Computed values

| Crystal | Symmetry | System | Functional | Remark | Calculated band gap [eV] | experimental value |
|---|---|---|---|---|---|---|
| HfCo<sub>2</sub>Si | P4/mmm | - | LAK | - | 0.00 | - |
| Tl<sub>4</sub>Ga<sub>4</sub>SSe<sub>7</sub> | Pm | +3% biaxial strain parallel to (001), zero out-of-plane strain | rev-vdW-DF2 | - | 0.00 | - |
| SnGeIn<sub>2</sub>Te<sub>5</sub> | R3m | - | optB88-vdW | - | 0.00 | - |
| rock-salt AgCl | Fm-3m | - | HSE06 hybrid DFT | - | 2.40 | band gap = 3.2 eV (indirect) |
| V<sub>3</sub>Mn<sub>3</sub>Pb<sub>2</sub> | Pm | - | revPBE | doubtful | 0.00 | - |
| ordered Hf<sub>0.25</sub>Zr<sub>0.75</sub>Se<sub>2</sub> | Cmmm | - | vdW-DF2 | - | 0.00 | - |
| CrCdSTe | P3m1 | +1% [1-100] uniaxial strain | DFT (PBE) | - | 0.00 | - |
| TaNbCo6 | P4/mmm | +1% uniaxial strain along [100] | DFT (PBEsol) | - | 0.00 | - |
| Sr<sub>2</sub>BiTaO<sub>6</sub> | Amm2 | - | DFT (PBEsol) | - | 1.10 | - |
| RuNiAl<sub>2</sub> | P4/mmm | under biaxial strain of +2% in the (110) plane | LAK | - | 0.00 | - |
| ordered Cd<sub>0.5</sub>Zn<sub>0.5</sub>O | P4/nmm | - | rev-vdW-DF2 | - | 0.00 | - |
| Sn<sub>2</sub>Ge<sub>2</sub>SSe<sub>3</sub> | Pm | - | GLLB-SC | - | 1.14 | - |
| monoclinic ZrO2 | P21/c | -1.5% biaxial strain in the (001) plane | HSE06@PBE | - | 5.65 | unstrained ZrO2 (P21/c): band gap = 5.5 eV |
| ScInAl<sub>2</sub>N<sub>4</sub> | I-4 | under biaxial strain of +1% in the (001) plane | DFT-LDA | - | 2.69 | - |
| ordered In<sub>0.5</sub>Ga<sub>1.5</sub>O<sub>3</sub> | R3 | - | DFT (PBE) | - | 2.22 | In0.5Ga1.5O3 (alloy): band gap = 4.55 eV (film) |
| KMgBi | P4/nmm | +1.5% [100]/[001] shear strain | r2SCAN0 | - | 1.87 | unstrained KMgBi (P4/nmm): band gap = 0.02 eV (single crystal, 5.2 K, scanning tunnelling spectroscopy) |
| Cs<sub>2</sub>GeI<sub>6</sub> | Fm-3m | -3.6% [110] uniaxial strain | r2SCAN meta-GGA | - | 0.00 | - |
| CdMgC<sub>2</sub>S<sub>6</sub> | R-3 | +1% biaxial strain parallel to (0001), zero out-of-plane strain | HSE06@PBE | - | 1.83 | - |
| NaLiBa<sub>6</sub>N<sub>2</sub> | P-6m2 | - | RPBE | - | 0.00 | - |
| Zr<sub>3</sub>GeO<sub>8</sub> | I-42m | under biaxial strain of +1.6% in the (001) plane | GLLB-SC | - | 6.85 | - |
| willemite-II Si<sub>3</sub>N<sub>4</sub> | - | - | vdW-DF-C09 | - | 3.92 | Si3N4 (amorphous): band gap = 5.0 eV (approximate value) |
| SiC | P3m1 | under biaxial strain of -2.4% in the (10-10) plane | GW (G₀W₀@PBEsol) | - | 2.38 | unstrained SiC (6H, P63mc): band gap = 3.02 eV |
| BaPbHf2O6 | P4/mmm | at 5 GPa | HSE06@PBE | - | 4.95 | - |
| Cd2BiCl | P-6m2 | - | DFT (PBEsol) | - | 0.00 | - |